Calculated properties

CrSiTe$_{3}$ (chromium silicon tritelluride) (#148) / r²SCANh / calculated band-gap energy: 1.04 eV; vs observed: band gap = 0.4 eV (layered rhombohedral R-3, single crystal, 300 K, UV-visible absorption)
2H-stannic sulfide, (0001) biaxial strain, ε = -1.2% / LDA (VWN) / calculated band-gap energy: 1.14 eV; vs observed: unstrained SnS2 (P-3m1): band gap = 2.17 eV
Hg$_{3}$S$_{2}$Se (#164), using the Pb$_{3}$S$_{2}$Se cell parameters / RPBE / calculated band-gap energy: 0.00 eV
GeSi2O6 (C2), +2% uniaxial strain along [001] / HSE06@PBE / calculated band-gap energy: 6.65 eV
Rb$_{2}$Se (dirubidium selenide) (#225), using the Rb$_{2}$S cell parameters / GGA-PBEsol / calculated band-gap energy: 1.98 eV
CdSc$_{2}$S$_{4}$ (#82) / GGA-PBE / calculated band-gap energy: 2.32 eV; vs observed: CdSc2S4 (spinel, Fd-3m): band gap = 2.3 eV
ZrO$_{2}$ (zirconium(IV) oxide) (#137), (110) biaxial strain, ε = -2.4% / mBJ / calculated band-gap energy: 4.91 eV; vs observed: unstrained ZrO2 (tetragonal, P42/nmc): band gap = 5.8 eV
In$_{2}$Sb$_{2}$SeTe$_{5}$ (#8) / revPBE+D3 / calculated band-gap energy: 0.00 eV
Sr$_{2}$ZrTiO$_{6}$ (#123) / HSE06 / calculated band-gap energy: 3.87 eV
AgTlBi$_{2}$O$_{7}$ (#119), pressure: 2.5 GPa / HSE06 / calculated band-gap energy: 0.00 eV
cubic SrTiO3 (Pm-3m), +2.25% uniaxial strain along [111] / GW (G₀W₀@PBEsol) / calculated band-gap energy: 3.20 eV; vs observed: unstrained SrTiO3 (cubic perovskite, Pm-3m): band gap = 3.3 eV (indirect, approximate)
CrFeNi2P2 (P-62m), -3% biaxial strain in the (0001) plane / GGA-PBE / calculated band-gap energy: 0.00 eV
Li$_{6}$CdCl$_{8}$ (#225) / HSE06@PBE / calculated band-gap energy: 5.51 eV
hexagonal boron nitride, pressure: 3 GPa / r²SCAN+rVV10 / calculated band-gap energy: 3.80 eV; vs observed: BN (hexagonal, P63/mmc) at ambient pressure: band gap = 6.5 eV (approximate value)
La$_{5}$AlO$_{9}$ (#156) / AM05 / calculated band-gap energy: 2.36 eV
InSbTe$_{3}$ (#160), -1% uniaxial deformation along [11$\bar{2}$0] / PBE+D3(BJ) / calculated band-gap energy: 0.00 eV